First-principles data

## MgSn2O5 [Cmcm]
r2SCAN+rVV10 results
cell volume per atom: 12.9 Å³/atom

## ScPdIn [P-62m]
r²SCAN results
cell volume per atom: 19.4 Å³/atom

## Lu2TeO6 [P42/mnm]
HSE results
cell volume per atom: 13.1 Å³/atom

## Sr2CaRh [Pnma]
r2SCAN+rVV10 results
cell volume per atom: 33.8 Å³/atom

## SnB4O7 [Pmn2_1]
HSE results
cell volume per atom: 8.5 Å³/atom

## Ta2Cr2C3 [C2/m]
GGA-PBEsol results
cell volume per atom: 10.7 Å³/atom

## Y6In2C [Fm-3m]
r²SCAN results
cell volume per atom: 26.2 Å³/atom

## β-NaGaO2
HSE results
cell volume per atom: 13.2 Å³/atom
experiment: volume 13.12 Å³/atom (diffraction)

## AcIn4 [Imma]
r2SCAN+rVV10 results
cell volume per atom: 27.9 Å³/atom

## RbRhP [P4/nmm]
r²SCAN results
cell volume per atom: 29.3 Å³/atom

## Hf4NiIr [I422]
r²SCAN results
cell volume per atom: 18.8 Å³/atom

## Sr6Nb7O21 [R-3]
r²SCAN results
cell volume per atom: 13.3 Å³/atom

## K2Mg2Cd15 [R-3m]
r²SCAN results
cell volume per atom: 24.0 Å³/atom

## SnO2 [P-3m1]
r2SCAN+rVV10 results
cell volume per atom: 13.2 Å³/atom
experiment: SnO2 (P42/mnm): volume 11.92 Å³/atom (diffraction)

## Sc2C [P-3m1]
r²SCAN results
cell volume per atom: 18.1 Å³/atom

## Bi6IrO12 [R-3]
GGA-PBEsol results
cell volume per atom: 14.7 Å³/atom